First-principles data

| Crystal | Symmetry | Case | Method | Remark | Volume per atom [A^3/atom] | experiment |
|---|---|---|---|---|---|---|
| ScTi₂Cr₃ | P4/mmm | +3.6% isotropic strain within the (001) plane | DFT (PBEsol) | doubtful | 15.7 | - |
| NaBaCdP | P4/nmm | - | DFT (r2SCAN) | - | 29.2 | - |
| baddeleyite-type ScOF | - | +2% isotropic strain within the (001) plane | DFT (r2SCAN) | - | 11.8 | unstrained ScOF (P21/c): volume 11.46 Å³/atom (diffraction) |
| IrPb | Cmcm | - | vdW-DF-cx | - | 21.2 | IrPb (P63/mmc): volume 19.21 Å³/atom (diffraction) |
| Ir₂CoPdSi₂ | P3m1 | - | hybrid DFT (HSE06) | doubtful | 13.4 | - |
| Na₃VTe₄ | R3m | - | DFT (r2SCAN) | - | 30.9 | - |
| C6H14Cl4CoAs2 | P21/c | - | r2SCAN+D3(BJ) | - | 11.7 | - |
| C₁₀H₁₄MgN₄O₈ | P1̄ | pressurized to 2 GPa | rVV10 | - | 8.5 | C10H14MgN4O8 (P-1) at ambient pressure: volume 9.69 Å³/atom (293 K, diffraction) |
| SnVMoS₆ | P3m1 | pressurized to 3 GPa | rev-vdW-DF2 | - | 18.0 | - |
| Ti3Co3RhAl | C2221 | - | DFT (r2SCAN) | - | 13.4 | - |
| 1T-NbSe₂ | P3̄m1 | uniaxial strain ε = -2.4% along [11̄00] | GFN1-xTB (tight binding) | - | 17.1 | unstrained NbSe2 (P-6m2): volume 21.56 Å³/atom (diffraction) |
| La₂BiO₂ | I4/mmm | - | DFT (PBEsol) | - | 22.8 | - |